Q: What does N12 give for Ga4Ge2Sc3 [No. 189]?
A: The theoretical band gap Eg is 0.00 eV.

Task: estimate the hybrid DFT (HSE06) result for a 2D sheet of MoReS6Se2W2 (remark: doubtful: it includes the strain energy of another functional's geometry).
Answer: formation enthalpy -0.71 eV/atom

Q: What does DFT (r2SCAN) give for I2PSbSr4 [No. 10]?
A: The formation enthalpy is -1.67 eV/atom.

Q: What does HSE12 give for Cd2Se3Zn [No. 44]?
A: The theoretical direct gap Eg,dir is 1.955 eV.
Experimentally, Cd2Se3Zn (alloy, P63mc) has a band gap of 1.99 eV (295 K, photoluminescence).

Task: estimate the DFT (r2SCAN) result for a substitutional tin impurity at the tungsten site in ZnWO4 (zinc tungsten oxide) [No. 13] (1 out of 4).
Answer: total spin magnetic moment of the cell 2 Bohr magnetons and maximum spin magnetic moment on a single atom 0.727 Bohr magnetons

Q: What does r2SCAN+rVV10 give for CoSnTi(10-10) [No. 194] (11.4 Å thick layer)?
A: The WF is 4.93 eV.

Q: What does DFT (r2SCAN) give for a slab model of the (11-20) surface of CrLiSe2 (thickness ≈ 7 Å, indexed as {110} in the underlying cubic cell, Na substituted for the outermost Li)?
A: The CBM depth below vacuum is 4.13 eV.

Q: What does DFT-PBEsol give for Ni4Pd(100) [No. 12] (3.6 Å thick layer)?
A: The nearest-neighbor distance averaged over all atoms is 2.398 Å, the film thickness measured between the outermost atomic centers is 2.549 Å and the separation of the closest pair of atoms is 2.367 Å.

Q: What does DFT-PBEsol give for a neutral vacancy on the cobalt sublattice (next to 8 Co and 4 Pd) in Co5Pd3 [No. 139] (simulation box of 32 atoms)?
A: The N(E) within ~0.4 eV of EF is 1.155 states/eV per atom, the spin polarization P close to the Fermi level is -71.57 %, the total spin magnetic moment of the cell is 38.3 Bohr magnetons and the maximum spin magnetic moment on a single atom is 1.907 Bohr magnetons.

Q: What does TASK give for Ir3Zn7(110) [No. 12] (14.7 Å thick layer)?
A: The WF is 4.10 eV.

Q: What does HISS give for the (001) surface of NbAu2 [I4/mmm] (18.1 Å film)?
A: The N(E) within ~0.2 eV of EF is 0.561 states/eV per atom.

Task: estimate the PET-OMat-S+D3(BJ) (machine-learned potential) result for AlCoLiNb [No. 216].
Answer: Hill shear modulus 99.26 GPa, Hill-averaged Young's modulus 244.8 GPa, Poisson's ratio (Voigt–Reuss–Hill average) 0.233, polycrystalline longitudinal elastic wave velocity vl 6.865 km/s, polycrystalline transverse sound velocity 4.051 km/s and θD from elastic constants 572.0 K